Calculated properties

PET-OMat-S (machine-learned potential) predicts that BeNa₂SiSe₄ (No. 82) (remark: doubtful: the cell is unstable against strain in DFT) has a bulk modulus of 33 GPa.

DFT (PBEsol) gives Ni₂AuZn (No. 123) a bulk modulus of 186 GPa.

DFT (PBEsol) gives Zr₅In₃ (No. 65) a bulk modulus of 101 GPa.

PET-OMat-S (machine-learned potential) predicts that CuMnGaSeS₂ (No. 1) (remark: not the ground state) has a bulk modulus of 65 GPa.

r2SCAN meta-GGA predicts that Cr3Pt3Au2 (Cmmm) (remark: not the ground state) has a bulk modulus of 173 GPa.

SevenNet-0 (machine-learned potential) predicts that Hf₆MnVN₂ (No. 38) has a bulk modulus of 136 GPa.

MACE-MPA-0 (machine-learned potential) predicts that InGa₂P₂Sb (No. 8) has a bulk modulus of 60 GPa.

PET-OMAD-S (machine-learned potential) gives ordered YIn₀.₂Al₀.₈ (No. 123) a bulk modulus of 60 GPa.

rVV10 gives Pd₅BiSe₂ (No. 139) a bulk modulus of 47 GPa.

MACE-MPA-0 (machine-learned potential) predicts that Cr₂NiB₂ (No. 71) has a bulk modulus of 275 GPa.

r2SCAN meta-GGA predicts that Fe₂CoB₂ (No. 127) (remark: doubtful) has a bulk modulus of 241 GPa.

DFT (PBEsol) gives ordered In₀.₅Al₀.₂₅Ga₀.₂₅Se (No. 1) a bulk modulus of 23 GPa.

PET-OMat-S (machine-learned potential) predicts that Pd2Cu7AlSn2 (Imm2) has a bulk modulus of 120 GPa.

PET-OMAD-S (machine-learned potential) predicts that RhAg₈ (No. 139) has a bulk modulus of 125 GPa.

DFT (PBEsol) gives chromium gallium carbide (No. 166) a bulk modulus of 186 GPa. In experiments on Cr2GaC (P63/mmc), the bulk modulus is 188 GPa (powder, synchrotron XRD in a diamond anvil cell to 50 GPa).

SevenNet-l3i5 (machine-learned potential) predicts that Ti₂NbRu₃ (No. 123) has a bulk modulus of 240 GPa.